Relaxed structures from a DFT study of ZnSe (F-43m) with Al on 6.25% of the Zn sites (1.4×10²¹ cm⁻³); periodic array of neutral dopants, at the undoped r2SCAN lattice

They can include metastable forms, forms that only their symmetry keeps from distorting, and reference structures, such as a clean host or a free molecule. Many lattices were held, and may come from another functional.

A doped cell (AlZn15Se16), relaxed in r2SCAN on the undoped crystal's lattice:
{"group": "I-43m", "cell": {"a": 11.333}, "sites": [["Al", "2a", 0, 0, 0], ["Se", "8c", 0.1232, 0.1232, 0.1232], ["Se", "24g", 0.1244, 0.3746, 0.3746], ["Zn", "6b", 0, 0, 0.5], ["Zn", "24g", 0.0028, 0.2512, 0.7488]]}
